DFT results

SCAN run on tantalum molybdenum oxide (Ta2MoO8) [Cmm2] finished: mean atomic volume = 13.8 A^3/atom
PBEsol run on Pd6CoAl2 [Fmmm], +1% biaxial strain in the (001) plane finished: mean atomic volume = 14.0 A^3/atom
r2SCAN run on lithium lanthanum iron oxide (LiLa2FeO6) [R-3] (remark: not the ground state) finished: mean atomic volume = 11.2 A^3/atom
r2SCAN run on magnesium lead zinc telluride (MgPb2Zn3Te6) [Pmm2] finished: mean atomic volume = 35.0 A^3/atom
rev-vdW-DF2 run on P4Se3 (tetraphosphorus triselenide) [R-3m] finished: mean atomic volume = 19.8 A^3/atom
r2SCAN run on YHg2Al2 [I4/mmm] finished: mean atomic volume = 21.3 A^3/atom
r2SCAN run on In4N3P [Cm] finished: mean atomic volume = 17.8 A^3/atom
SevenNet-l3i5 (machine-learned potential) run on Tl4F3Br [Pmmm] finished: mean atomic volume = 27.0 A^3/atom
r2SCAN run on SrSi4O9 [P-6c2] finished: mean atomic volume = 11.9 A^3/atom
r2SCAN+rVV10 run on intermetallic Co4Pd3Ni3 [P3m1] finished: mean atomic volume = 12.0 A^3/atom
PBEsol run on anosovite-type tantalum(V) nitride, -3% uniaxial strain along [100] finished: mean atomic volume = 12.6 A^3/atom; vs experimental value: unstrained Ta3N5 (Cmcm): volume = 12.73 Å³/atom (diffraction)
OFR2 run on NiAgCuAl [Pmmm] finished: mean atomic volume = 13.0 A^3/atom